DFT results

Crystal & Symmetry & System & Method & Remark & Result & experimental value \\
\hline
NaLi2Sn & Fm-3m & - & DFT-r2SCAN & - & density 3.16 g/cm³; energy above competing phases 26 meV/atom; cohesive energy 2.21 eV/atom; states at Fermi level 0.43 per eV per atom & - \\
Sr6Mg23Zn(110) & Fm-3m & - & DFT-r2SCAN & - & surface energy 0.70 J/m2 & - \\
ZrF2 & P63/mmc & - & HSE06+D3 & - & calculated band gap 2.45 eV & - \\
CuB6TeSe & Aea2 & - & DFT-r2SCAN & - & formation energy -0.16 eV/atom & - \\
CsRbHfWB2O9 & C2 & - & DFT-r2SCAN & - & static dielectric constant 8.1 & - \\
ordered Mg0.2Cd0.8Cu & P4/m & - & DFT-r2SCAN & - & density 8.46 g/cm³; energy above competing phases 75 meV/atom; cohesive energy 2.52 eV/atom; states at Fermi level 0.27 per eV per atom & - \\
BaYMnH6 & F-43m & - & HSEsol & without LO-TO splitting & highest zone-center phonon 1514 cm-1 & - \\
Y4Si3H4Br4F10 & P-1 & - & DFT-r2SCAN & - & magnetic moment 0.00 μB/atom & - \\
FeGa2N3 & Cmc21 & - & DFT-HSE06 & - & calculated least direct gap 3.58 eV & - \\
Cs3Cu5O4 & P21 & - & r²SCAN+U & - & shear modulus 7 GPa; Young's modulus 19 GPa & - \\
MnGa2SnN4 & I-42m & - & DFT-HSE06 & - & largest atomic moment 3.99 μB; magnetisation 0.00 T; lead of parallel spins over the best other order -10 meV per magnetic atom & - \\
PdSi12As6 & R-3 & - & DFT-r2SCAN & - & formation energy -0.02 eV/atom & - \\
InSb4Te7 & P-3m1 & - & r²SCAN+rVV10 & - & shear modulus 17 GPa; Young's modulus 43 GPa & - \\
La2CuFeO6 & R-3 & - & r²SCAN+U & - & formation energy -2.57 eV/atom & - \\
CuGaTe2 & P-4m2 & temperature: 300 & Boltzmann equation in PET-MAD, on a structure that the potential relaxed and DFT didn't & - & mean lattice thermal conductivity at 300 K by the Boltzmann equation in a learned potential 14.90 W/(m K); lattice thermal conductivity in its best direction at 300 K by the Boltzmann equation in a learned potential 15.57 W/(m K); lattice thermal conductivity in its worst direction at 300 K by the Boltzmann equation in a learned potential 13.57 W/(m K); ratio of the best direction's lattice thermal conductivity to the worst's at 300 K by the Boltzmann equation in a learned potential 1.15; mean lattice thermal conductivity with one isotope of each element at 300 K by the Boltzmann equation in a learned potential 15.31 W/(m K); mean width of the phonons, as a share of their frequency, at 300 K by the Boltzmann equation in a learned potential 0.97 % & CuGaTe2 (I-42d): thermal conductivity = 7.4 W/(m K) (300 K) \\
(O2)NbF6 & Immm & - & r²SCAN+rVV10 & - & volume 15.2 Å³/atom & - \\
Mo2GeAs & P-6m2 & (11-20) surface & DFT-r2SCAN & - & surface energy 1.83 J/m2 & - \\
Sc7Se8 & Fm-3m & - & DFT-r2SCAN & - & bulk modulus 78 GPa & - \\
Sc3CoRu3In(11-20) & R-3m & - & DFT-r2SCAN & - & surface energy 1.87 J/m2 & - \\
RaHfO3 & Pm-3m & - & DFT-HSE06 & - & calculated least direct gap 5.25 eV & - \\
ordered OsTe0.75Se1.25 & Pm & - & r²SCAN+rVV10 & - & formation energy -0.19 eV/atom & - \\
Sr4CdSi7 & P3m1 & - & DFT-r2SCAN & - & volume 24.2 Å³/atom & - \\
4H-InN & - & - & Meep, on r²SCAN & - & wire-grid extinction ratio at 193 nm 40.7 dB; wire-grid transmittance at 193 nm 29 % & - \\
CuAlSi2As4 & I-4 & temperature: 300 & DFT-HSE06 & - & lattice thermal conductivity in its best direction at 300 K by the Boltzmann equation in HSE06 30.05 W/(m K); mean lattice thermal conductivity with one isotope of each element at 300 K by the Boltzmann equation in HSE06 29.36 W/(m K); share of the heat-carrying phonons' scattering that is by four-phonon collisions at 300 K by the Boltzmann equation in HSE06 11.4 %; free path beyond which half of the heat is carried at 300 K by the Boltzmann equation in HSE06 379.3 nm; lattice thermal conductivity along a at 300 K by the Boltzmann equation in HSE06 30.05 W/(m K); lattice thermal conductivity along b at 300 K by the Boltzmann equation in HSE06 30.05 W/(m K) & - \\
GaVO3 & P-1 & temperature: 300 & Boltzmann equation in the hybrid HSE06 & - & mean width of the phonons, as a share of their frequency, in HSE06 at 300 K 0.9 %; share of the lattice thermal conductivity that is tunnelling between modes at 300 K by the Boltzmann equation in HSE06 0.94 % & - \\
CsRbCd2Al2Te6 & C2/c & - & DFT-r2SCAN & - & magnetic moment 0.00 μB/atom & - \\
ScTi6Sn4 & R-3m & - & DFT-r2SCAN & the magnetic order is undecided & largest atomic moment 0.86 μB; magnetisation 0.34 T; size of the spin polarisation at Fermi level 44 %; lead of parallel spins over the best other order 3 meV per magnetic atom & - \\
Cs4MgBi2 & P21/c & temperature: 300 & DFT-r2SCAN & - & lattice thermal conductivity along c at 300 K by the Boltzmann equation in r2SCAN 0.23 W/(m K) & - \\
YGaAl2 & P4/mmm & spin-orbit: if heavy & phonons alone in r²SCAN, at 300 K & - & phonon-limited resistivity at 300 K in r2SCAN, with any correction for spin-orbit coupling 12.01 μΩ cm; mean free path of electrons at 300 K in r2SCAN, with any correction for spin-orbit coupling 11.0 nm & - \\
LiCu2Si & Fm-3m & - & isotropic Eliashberg theory in PBEsol & - & superconducting temperature by isotropic Eliashberg theory 0.0 K & - \\
Rb2ZrAs2 & Ibam & - & r²SCAN+rVV10 & - & static dielectric constant 12.1 & - \\
Na2BiSbSe4 & P21/c & - & DFT-r2SCAN & - & volume 26.7 Å³/atom & - \\